Simulation summary

## SnKAs in #186
r²SCAN+rVV10 results
calculated widest gap near the Fermi level: 0.650 eV
calculated gap between filled and empty levels: 0.650 eV
experiment: band gap = 0.65 eV (powder, diffuse reflectance)

## SnGeS$_2$Se$_2$ in #6, isolated sheet, 3 layers thick
HSE06 results
remark: doubtful
electron affinity: 5.22 eV

## Ga$_3$PN$_2$ in #2
PBEsol results
volume: 14.2 Å³/atom

## WTi$_3$C$_2$ in #46, neutral titanium-on-tungsten antisite, simulation box of 24 atoms
r2SCAN results
density of states within about 0.4 eV of the Fermi level: 0.593 states/eV per atom

## AlInGa4P4As2 in Cm
GFN1-xTB (tight binding) results
shear modulus (Hill average): 33.97 GPa
Young's modulus (Hill average): 87.37 GPa
highest zone-centre vibration of the computed cell: 387.7 cm⁻¹
energy of mixing from InGa2P2As and AlGa2P2As in the Imm2 structure: -28.57 meV/atom

## Al$_4$TaTi in #74, germanium-for-aluminum substitution (site 2 of 4), 1/16 substitution
PBE results
substitution energy: 0.41 eV

## MoW$_2$Ge$_2$Si$_4$ in #8
PBE results
lattice constant a: 8.646 Å
lattice constant b: 3.266 Å
lattice constant c: 9.801 Å

## ZnHgCdTe$_3$ (010) surface in #44, 11.4 Å thick layer
GLLB-SC results
calculated band gap: 1.63 eV

## TlBiSeTe in R3m, (11-20) surface, 4.4 Å film
r2SCAN results
electron affinity: 3.46 eV

## Al$_7$CoTi$_4$ in #47
PBE results
remark: not the ground state
density of states within about 0.4 eV of the Fermi level: 0.667 states/eV per atom
spin polarisation near the Fermi level: -9.68 %
largest spin moment on one atom: 1.021 μB

## NbHf$_2$VC$_4$ in #47, nitrogen-for-carbon substitution (next to 4 Hf and 2 V), dopant: N, 25%
PBEsol results
density of states within about 0.4 eV of the Fermi level: 0.463 states/eV per atom

## chalcopyrite AlCuS$_2$ in #122
LDA results
volume: 17.6 Å³/atom
experiment: volume = 18.57 Å³/atom (diffraction)

## theta-Al2Cu in I4/mcm, (100) surface, 9.1 Å film
r2SCAN results
work function: 4.24 eV

## hcp Al in P63/mmc, (11-20) surface, 8.5 Å film
PBE results
work function: 4.04 eV
experiment: Al (α-Al, fcc, Fm-3m): work function = 4.28 eV

## AlGaAs$_2$ (11$\bar{2}$0) surface in #156, 6.0 Å thick layer
PBEsol results
mean distance to the nearest neighbour: 2.442 Å
distance between the film's outermost nuclei: 4.460 Å
shortest distance between two atoms: 2.416 Å

## Ti2Ga in P63/mmc, (11-20) surface, 9.0 Å film
LDA (VWN) results
remark: doubtful: it includes the strain energy of another functional's geometry
surface energy: 2.12 J/m2

## GeSi$_2$N$_4$ (010) surface in #11, 4.5 Å thick layer
PBE results
mean distance to the nearest neighbour: 1.716 Å
distance between the film's outermost nuclei: 3.675 Å
shortest distance between two atoms: 1.626 Å

## CrNb$_4$N$_5$ (110) surface in #139, 8.6 Å thick layer
vdW-DF-cx results
remark: not the ground state
net magnetic moment: 0.26 μB/atom

## InOBr in #59, isolated sheet, 1 layer thick
rev-vdW-DF2 results
calculated band gap: 2.17 eV

## AgPb4O4Cl in P4/n, sheet, 2 layers
rev-vdW-DF2 results
cleavage energy: 0.48 J/m2

## In3Ga2As5 in Imm2
PBEsol results
remark: doubtful
elastic Debye temperature: 268.0 K

## Al$_3$Ga$_3$N$_2$P$_4$ in #8
PET-OMat-S (machine-learned potential) results
bulk modulus: 90 GPa

## Hf2N2O in I4/mmm, (101) surface, 7.4 Å film
PW91 results
calculated band gap: 2.58 eV

## PdAs$_2$ (001) surface in #205, 8.9 Å thick layer
r2SCAN results
remark: doubtful: it includes the strain energy of another functional's geometry
surface energy: 0.95 J/m2